First-principles data

## Ac2AsH2Cl in P-3m1, no. 164
HSE06 hybrid DFT results
calculated smallest direct band-gap energy Eg,dir: 2.10 eV
calculated E_gap with SO coupling: 2.04 eV
calculated spin-orbit-corrected direct band-gap energy: 2.04 eV

## La2P3N7 in C2/c, no. 15
HSE06 hybrid DFT results
calculated smallest direct band-gap energy Eg,dir: 4.20 eV
calculated E_gap with SO coupling: 3.96 eV

## Y2S3 in C2/c
HSE06 hybrid DFT results
calculated smallest direct band-gap energy Eg,dir: 2.71 eV
calculated E_gap with SO coupling: 2.66 eV
observed: Y2S3 (monoclinic, P21/m): band gap = 2.58 eV

## FeBPO4(OH)2 in P3221, no. 154
HSE06 hybrid DFT results
calculated smallest direct band-gap energy Eg,dir: 4.02 eV

## CdCl2-type CoCl2 in R-3m
HSE06 hybrid DFT results
calculated smallest direct band-gap energy Eg,dir: 4.25 eV
observed: optical gap = 3.35 eV (single crystal, charge-transfer absorption edge)

## Ti2Ru3Sb2 in R3m, no. 160
HSE06 hybrid DFT results
calculated smallest direct band-gap energy Eg,dir: 1.42 eV
calculated E_gap with SO coupling: 1.10 eV
calculated spin-orbit-corrected direct band-gap energy: 1.40 eV

## BaSr2IrO5 in Immm, no. 71
HSE06 hybrid DFT results
calculated smallest direct band-gap energy Eg,dir: 1.35 eV

## Nb2F5 in Im-3m
HSE06 hybrid DFT results
calculated smallest direct band-gap energy Eg,dir: 1.84 eV